Computed values

K₄AgCl₅ in I4, (100) surface, thickness t = 9.5 Å by r²SCAN => valence band maximum below the vacuum level 5.3 eV
Y₈Ti in I4/mmm, (100) surface, thickness t = 10.4 Å by r²SCAN => work function 3.0 eV
Sr₂AuSb in P4/mmm by HSE => density of states N(E) averaged over approximately EF ± 0.4 eV 0.252 states/eV per atom
MoVC₂, (10-10)-oriented film, thickness ~10 Å, Ge replacing the outermost C atoms by r²SCAN => work function 5.2 eV
CaLaSi₂ in Cmcm, (001) surface, thickness t = 13.1 Å by GAM => density of states N(E) averaged over approximately EF ± 0.2 eV 0.556 states/eV per atom
NbPtS₃Se in Pm, V_S⁰ (site 3 of 3), vs. pure elements, 24 atoms/cell by r2SCAN+D3(BJ) => defect formation energy 0.5 eV
Hf₄CuZn in P4/mmm by r²SCAN => V/N 19 Å^3/atom
Au₆Ag in P4/mmm, Ni_Ag, sublattice concentration 1/4 by r²SCAN => lattice parameter a 3.982 Å, lattice parameter c 8.200 Å, average nearest-neighbor distance at the 12-coordinate dopant site 2.845 Å, relative variation of the volume per atom -1.206 %
1T-chromium ditelluride in P-3m1 by GGA-PBEsol => density of states N(E) averaged over approximately EF ± 0.2 eV 0.512 states/eV per atom, mean Fermi speed 5.188 10⁵ m/s, DOS spin polarization near EF 48.69 %, largest local magnetic moment (spin contribution) 2.665 μ_B
TaSi₂C₃ in P3m1, (11-20) surface, thickness t = 4.2 Å by r²SCAN => work function 4.5 eV
Y6BiO12 in R-3 by AM05 (remark: doubtful: a reported test of magnetic order or of stability may not show what is said of it) => density of states N(E) averaged over approximately EF ± 0.4 eV 0.591 states/eV per atom
dimagnesium silicate in I-42d, Se_O, sublattice concentration 1/24 by HSE => calculated max. energy gap near EF 4.361 eV, calculated E_gap (HOMO-LUMO) 4.361 eV; vs observed: undoped Mg2SiO4 (forsterite, Pnma): band gap = 8.7 eV (300 K, normal-incidence specular reflectance)
CaWO4 in I41/a, Bi substituting for Ca, 1 in 8 by r2SCAN+rVV10 => net magnetic moment of the simulation cell (spin only) 1 μ_B, largest local magnetic moment (spin contribution) 0.178 μ_B
Y₃PbC in Pm-3m, Sb_Pb, sublattice concentration 1/8 by HSE => density of states N(E) averaged over approximately EF ± 0.4 eV 0.398 states/eV per atom
LiFe₂P₂ in Fmmm by LDA => density of states N(E) averaged over approximately EF ± 0.4 eV 0.630 states/eV per atom
BaIr2Sn2 in I4/mmm, neutral Sn vacancy, 25-atom cell, from the pure elements by r²SCAN => defect formation energy 2.7 eV
Hf₃Zr₃In in P6₃/m, Bᵢ⁰, 28-atom supercell by r²SCAN => maximum host-atom displacement 0.074 Å
CsZn₂BO₃Cl₂ in R32 by SevenNet-l3i5 (machine-learned potential) => elastic constant C44 5.92 GPa, Voigt-Reuss-Hill Poisson ratio ν_VRH 0.295, longitudinal wave speed cL in a polycrystal 3.578 km/s, aggregate shear-wave velocity VS 1.928 km/s, Debye characteristic temperature from elastic data 221.4 K
AgP₂BiS₆ in P-1, As_S (site 2 of 6), sublattice concentration 1/24 by HISS (remark: doubtful) => calculated max. energy gap near EF 1.672 eV; vs observed: undoped AgP2BiS6 (P-1): band gap = 1.7 eV (powder, 295 K, diffuse reflectance)
MnBi₂S₄ in P-1, Al_Mn (site 2 of 2), sublattice concentration 1/4 by r²SCAN (remark: not the ground state) => lattice parameter a 3.958 Å, cell length b 6.577 Å, lattice parameter c 13.68 Å, average nearest-neighbor distance at the 6-coordinate dopant site 2.482 Å, relative variation of the volume per atom -0.117 %
wolframite-type MgWO4 in P2/c by GGA-PBEsol => lattice parameter a 4.692 Å, cell length b 5.683 Å, lattice parameter c 4.921 Å; vs observed: a = 4.686, b = 5.674, c = 4.927 Å (powder XRD, on the paper's own axes)
In₄AlP₃As₂ in Imm2 by r²SCAN => V/N 26 Å^3/atom
Sb₂Ga₂SSe₅ in Cm by optB88-vdW => calculated band gap Eg 0.3 eV
Ca4Zn3In in I4/mmm, neutral Ca vacancy, 32-atom cell, from the pure elements by MACE-MPA-0 (machine-learned potential) => defect formation energy 1.6 eV
RbH₄VO₂F₄ in C2/c, v_H⁰ (site 1 of 2), 24-atom supercell by GGA-PBEsol => net magnetic moment of the simulation cell (spin only) 3 μ_B, largest local magnetic moment (spin contribution) 1.379 μ_B
Sn₂BO₃Br in P321 by MGGAC => effective mass of electrons 0.77 m_e
beta-indium(II) selenide, Cd_Se, sublattice concentration 1/16 by LDA => calculated E_gap (HOMO-LUMO) 0.000 eV
MgAgCu₂ in I-4m2, Cu_Ag⁰, 32-atom supercell by r²SCAN => density of states N(E) averaged over approximately EF ± 0.4 eV 0.283 states/eV per atom
La₄In₃GaO₁₂ in P-1 by SevenNet-l3i5 (machine-learned potential) => aggregate shear-wave velocity VS 2.855 km/s, Debye characteristic temperature from elastic data 395.8 K
InSbSe₂ in R-3m, P_Se, sublattice concentration 1/14 by r²SCAN => lattice parameter a 4.192 Å, lattice parameter c 21.05 Å, average nearest-neighbor distance at the 6-coordinate dopant site 2.877 Å, relative variation of the volume per atom -2.252 %
tantalum diarsenide, (101)-oriented film, thickness ~10 Å, Si replacing the outermost As atoms by HSE => density of states N(E) averaged over approximately EF ± 0.2 eV 0.345 states/eV per atom
Hf3VAl2C2 in P3m1, (11-20) surface, 6.3 Å film by HSE => calculated band gap Eg 0.0 eV